Computed values

A sheet of NbS2I2 was studied in HSE06@PBE, where its ionization energy equals 5.8 eV. trirutile-type MgTa$_2$O$_6$(001) surface (18.4 Å thick layer) was studied in SCAN, where its ionization energy equals 7.8 eV. ordered Sn$_{0.5}$Ge$_{0.5}$(0001) surface (R$\bar{3}$m, No. 166) (14.1 Å layer with hydrogen surface passivation) was studied in r2SCAN meta-GGA, where its ionization energy equals 4.6 eV. Ga2 In1 P1 Sb2(100) surface (I$\bar{4}$m2, No. 119) (4.3 Å thick layer) was studied in DFT (PBEsol), where its ionization energy equals 4.5 eV. Within optB88-vdW, a (001) film of Al1 O4 Ta1 (thickness of about 10 Å, with substitution of the outermost O by Te) is found to have an ionization energy of 4.6 eV. A sheet of orthorhombic SiP$_2$ (Pbam, No. 55) (1 ML) was studied in r2SCAN+D3(BJ), where its ionization energy equals 5.9 eV. Within HSE06 hybrid DFT, the (11-20) surface of Cs2TiCl3Br3 (R3m) (14.8 Å film) is found to have an ionization energy of 7.3 eV. O2 Ti1(001) surface (Pnma, No. 62) (9.0 Å thick layer) was studied in WC, where its ionization energy equals 6.4 eV. Experiment gives O2 Ti1 (P42/mnm) an ionisation energy of 7.36 eV (single crystal, (001) face, photoelectron spectroscopy). A sheet of Ge1 Se6 Sn2 (C2/m, No. 12) (thickness of 2 layers) was studied in DFT-LDA, where its ionization energy equals 5.8 eV. Within DFT-LDA, a sheet of BiSbSe3 (R3m) (1 layer) is found to have an ionization energy of 5.7 eV. zinc-blende InSb(110) surface (F$\bar{4}$3m, No. 216) (9.3 Å thick layer) was studied in DFT-LDA, where its ionization energy equals 4.6 eV. When it is measured, the ionisation energy is 4.77 eV (single crystal, (110) face, photoelectric threshold). $\mathrm{Mn_{Fe}}$ in a sheet of Fe1 H2 O2 (site fraction 1/7) was studied in r2SCAN meta-GGA (remark: doubtful: the cells may differ in a second way, such as a distortion that only some of them made, so their differences needn't come from the stated change), where its ionization energy equals 1.6 eV. Within DFT (PBE), Al2 Ga1 P3(11$\bar{2}$0) surface (P3m1, No. 156) (3.9 Å thick layer) is found to have an ionization energy of 5.9 eV. Within RPBE+D3, a sheet of ordered AlSe$_{0.5}$S$_{0.5}$ (P$\bar{3}$m1, No. 164) (1 ML) (remark: doubtful) is found to have an ionization energy of 5.6 eV. Co1 La1 Si1(100) surface (P4/nmm, No. 129) (4.1 Å thick layer) was studied in vdW-DF-C09, where its ionization energy equals 2.9 eV. Within DFT-LDA, ordered LiTa$_{0.5}$Nb$_{0.5}$O$_3$(11$\bar{2}$0) surface (R$\bar{3}$, No. 148) (10.3 Å thick layer) is found to have an ionization energy of 7.3 eV. Within DFT (PBE), the (11-20) surface of CuPt-ordered Ga2PAs (R3m) (3.9 Å film) is found to have an ionization energy of 5.5 eV. Al1 As1 B1 Sb1(11$\bar{2}$0) surface (R3m, No. 160) (3.9 Å thick layer) was studied in HSE06 hybrid DFT, where its ionization energy equals 5.7 eV. Within r2SCAN+D3(BJ), a sheet of I-Cu$_2$WS$_4$ (I$\bar{4}$2m, No. 121) (1 ML) is found to have an ionization energy of 5.9 eV. Within r2SCAN meta-GGA, a sheet of ordered In$_{0.5}$Ga$_{0.5}$S (remark: doubtful) is found to have an ionization energy of 6.8 eV. Within rev-vdW-DF2, a sheet of Pt1 S4 Sn1 (C2/m, No. 12) (1 ML) is found to have an ionization energy of 6.3 eV. ordered Cd$_{0.5}$Hg$_{0.5}$Te(11$\bar{2}$0) surface (R3m, No. 160) (7.0 Å thick layer) was studied in r2SCAN meta-GGA, where its ionization energy equals 5.3 eV. A sheet of ordered Hf$_{0.5}$Zr$_{0.5}$STe$_{0.25}$Se$_{0.75}$ was studied in DFT (PBE), where its ionization energy equals 5.5 eV. Al2 C1 S1(11$\bar{2}$0) surface (R3m, No. 160) (8.7 Å thick layer) was studied in HSE06@PBE, where its ionization energy equals 5.1 eV. Within r2SCAN+rVV10, a sheet of ordered Hf$_{0.5}$Zr$_{0.5}$Se$_2$ (C2/m, No. 12) (thickness of 2 layers) is found to have an ionization energy of 5.8 eV. ordered Ga$_{0.5}$Al$_{0.5}$N(11$\bar{2}$0) surface (P3m1, No. 156) (6.3 Å thick layer) was studied in PBE+D3(BJ), where its ionization energy equals 5.9 eV. A sheet of PtS2 (P-3m1) (1 layer) was studied in MS2, where its ionization energy equals 6.6 eV. Within DFT (PBEsol), ordered Hf$_{0.5}$Ti$_{0.5}$O$_2$(010) surface (P2$_1$/m, No. 11) (5.5 Å thick layer) is found to have an ionization energy of 7.4 eV. theta-Al$_2$O$_3$(100) surface (17.4 Å thick layer) was studied in PBEsol+D3, where its ionization energy equals 6.9 eV. Within r2SCAN meta-GGA, a sheet of Al3 In3 S2 Se4 (remark: doubtful) is found to have an ionization energy of 6.4 eV. Within DFT (PBEsol), the (100) surface of rutile SnO2 (P42/mnm) (11.9 Å film) is found to have an ionization energy of 8.1 eV. In experiments on SnO2 (rutile, P42/mnm), the ionisation energy is 8.5 eV. B3 AlSb(110) surface (8.7 Å thick layer) was studied in HSEsol, where its ionization energy equals 5.4 eV. As measured, it has an ionisation energy of 5.22 eV ((110) face).